Calculated properties

compound; space group; case; functional; volume [Å³/atom]; measured
AlCu2ScO4; No. 12; (001)-plane biaxial strain: +0.5%; SevenNet-l3i5 (machine-learned potential); 11.7; -
Al2AsSb; No. 156; -; PBEsol+D3; 26.0; -
TaGe; No. 216; -; DFT-r2SCAN; 24.6; -
Hf3S4Se2; No. 164; (0001)-plane biaxial strain: +2%; DFT (LDA); 22.1; -
BiVCdO6; No. 2; -; PET-MAD-S 1.6 (machine-learned potential); 13.3; -
InAlY2N4; No. 160; -; DFT-PBEsol; 12.4; -
NaBH8O7; No. 2; (001)-plane biaxial strain: -2%; PBE+D3(BJ); 8.2; unstrained NaBH8O7 (P-1): volume = 8.69 Å³/atom (diffraction)
NaLaTi2O6; Cmmm; -; DFT-PBE; 11.9; -
Nb2NO; R-3m; -; DFT-PBE; 11.4; -
3R-MoSe2; -; (0001)-plane biaxial strain: +0.75%; rev-vdW-DF2; 21.3; -
VMnAsSb; No. 156; at 2 GPa; DFT-PBEsol; 16.7; -
AgW3; No. 10; (001)-plane biaxial strain: +0.5%; EAM (force field); 16.8; -
SiZrSnS6; No. 156; -; rev-vdW-DF2; 20.3; -
CuOsZr2; No. 123; -; SevenNet-l3i5 (machine-learned potential); 17.8; -
TiHfS4; No. 10; at 4 GPa; SevenNet-0+D3(BJ) (machine-learned potential); 18.2; -
NbTaP2; No. 44; -; DFT (LDA); 15.3; -
Mg3SbBi; P3m1; +1.6% biaxial strain in the (0001) plane; PBE+D3(BJ); 26.8; -
cuprite-type Ag2O; -; (001)-plane biaxial strain: -0.8%; DFT-PBEsol; 17.3; unstrained Ag2O (Pn-3m): volume = 17.50 Å³/atom (diffraction)
Ni2PF; No. 166; -; DFT-PBEsol; 10.8; -
PbGe5C2; No. 156; at 4 GPa; GFN1-xTB (tight binding); 17.5; -
Ni3Al; Pmmn; -; MACE-MPA-0 (machine-learned potential); 11.4; -
BiTlSeTe; No. 160; -; DFT-r2SCAN; 32.8; -
monoclinic CrKF3; -; (001)-plane biaxial strain: -0.8%; PET-OMat-S (machine-learned potential); 15.3; unstrained CrKF3 (C2/m): volume = 14.55 Å³/atom (diffraction)
VNbMoSi6; No. 3; -; rev-vdW-DF2; 13.8; -
AuCd2; No. 140; -; DFT (LDA); 19.5; -
Cu2Co3; No. 156; -; PET-OMat-S (machine-learned potential); 11.2; -
Fe2SeTe; No. 187; -; MACE-MPA-0 (machine-learned potential); 17.4; -
InGeSbTe4; No. 119; -; DFT-PBEsol; 30.1; -
W3NbS4Se4; No. 6; uniaxially strained by -1.5% along [010]; r2SCAN+D3(BJ); 19.4; -
AuInSTe; R3m; at 1.5 GPa; DFT-PBE; 28.4; -
CuAg2Co3; No. 156; (0001)-plane biaxial strain: -0.8%; MACE-MPA-0 (machine-learned potential); 13.5; -
hexagonal MnK2F6; -; -; PBE+U; 15.6; -